Simulation summary

With PBE+D3(BJ), we obtain for 2H-niobium diselenide ((0001) biaxial strain, ε = +1%) an average volume per atom of 21 Å^3/atom. In the lab, unstrained NbSe2 (P63/mmc) shows a volume of 21.44 Å³/atom (diffraction).

With SevenNet-l3i5 (machine-learned potential), we obtain for MoTi₂TaCN₃ (P3m1) an average volume per atom of 10 Å^3/atom.

With PBE+D3(BJ), we obtain for tin molybdenum sulfide (SnMoS₄) (P-6m2) an average volume per atom of 19 Å^3/atom.

Calculations on lithium scandium hafnium oxide (LiScHf₂O₆) (Pmm2) with DFT-PBEsol yield an average volume per atom of 14 Å^3/atom.

Calculations on wurtzite tin carbide (P6₃mc) with PET-MAD-S 1.6 (machine-learned potential) yield an average volume per atom of 16 Å^3/atom.

With SCAN, we obtain for B2 HfCo an average volume per atom of 16 Å^3/atom. Experimentally, it has a volume of 15.84 Å³/atom (diffraction).

Calculations on BaSrTi₂O₆ (BST50) (Amm2) ((001) biaxial strain, ε = +1.2%) with DFT-PBEsol yield an average volume per atom of 12 Å^3/atom.

With DFT-PBEsol, we obtain for WHfEuKO₆ (F-43m) (at 4.5 GPa) an average volume per atom of 13 Å^3/atom.

Calculations on Ga₃In₂YSc₃N₉ (P31m) (-1% uniaxial strain parallel to [1-100]) with PET-MAD-S 1.6 (machine-learned potential) yield an average volume per atom of 11 Å^3/atom.

Calculations on HfZr (P-6m2) (at 3 GPa) with DFT-PBEsol yield an average volume per atom of 21 Å^3/atom.

Calculations on SiTeO4 (Cmmm) with DFT-PBE yield an average volume per atom of 11 Å^3/atom.

Calculations on ScTaO4 (Cmc21) (+3% biaxial strain in the (001) plane) with DFT-PBEsol yield an average volume per atom of 13 Å^3/atom.

Calculations on ZrSiO₄ (zirconium orthosilicate) (Cmmm) with MACE-MPA-0+D3(BJ) (machine-learned potential) yield an average volume per atom of 10 Å^3/atom. In the lab, ZrSiO4 (I41/amd) shows a volume of 10.88 Å³/atom (diffraction).

Calculations on MgO (Fm-3m) with PET-OMAD-S+D3(BJ) (machine-learned potential) yield an average volume per atom of 9 Å^3/atom. As measured, MgO (Fm-3m) has a volume of 9.35 Å³/atom (300 K, diffraction).

With rigid-ion Morse (force field), we obtain for rutile stannic oxide (P4₂/mnm) (at 6 GPa) an average volume per atom of 12 Å^3/atom. Measurements on SnO2 (P42/mnm) at ambient pressure find a volume of 11.92 Å³/atom (diffraction).

With DFT (LDA), we obtain for cesium yttrium nickel arsenide (CsYNi₄As₄) (C2/m) an average volume per atom of 19 Å^3/atom.

Calculations on Ag3Cu3Al2 (R-3m) with DFT-PBE yield an average volume per atom of 15 Å^3/atom.

Calculations on the Cu-Ag-Sn compound Cu₃Ag₃Sn₂ (R3m) with MACE-MPA-0 (machine-learned potential) yield an average volume per atom of 17 Å^3/atom.

Calculations on cadmium zinc telluride (CdZn₃Te₄) (P3m1) with PBE+D4 yield an average volume per atom of 30 Å^3/atom.

Calculations on magnesium mercury zinc telluride (MgHgZn₂Te₄) (P-4m2) (-1.5% uniaxial strain parallel to [100]) with DFT-r2SCAN yield an average volume per atom of 31 Å^3/atom.

Calculations on SnCa₂PBr₃ (P4/mmm) (-0.75% uniaxial strain parallel to [100]) with SevenNet-l3i5 (machine-learned potential) yield an average volume per atom of 29 Å^3/atom.

Calculations on CaSi₆N₈ (Imm2) with PET-OMat-S (machine-learned potential) yield an average volume per atom of 12 Å^3/atom.

Calculations on lead aluminum niobium oxide (Pb₂AlNbO₆) (P4/mmm) (+3% uniaxial strain parallel to [110]) with PET-MAD-S 1.6 (machine-learned potential) yield an average volume per atom of 12 Å^3/atom.

With PET-MAD-S 1.6 (machine-learned potential), we obtain for tantalum niobium nitride (TaNbN₂) (P-6) ((0001) biaxial strain, ε = +3%) an average volume per atom of 12 Å^3/atom.